{"compound": "Pb₃TiO₆", "space_group": "R3, no. 146", "method": "r2SCAN+rVV10", "volume [Å³/atom]": 14}
{"compound": "Ag₂HgO₂", "space_group": "P4₃2₁2, no. 96", "method": "r2SCAN", "volume [Å³/atom]": 16, "experimental value": "volume 16.05 Å³/atom (diffraction)"}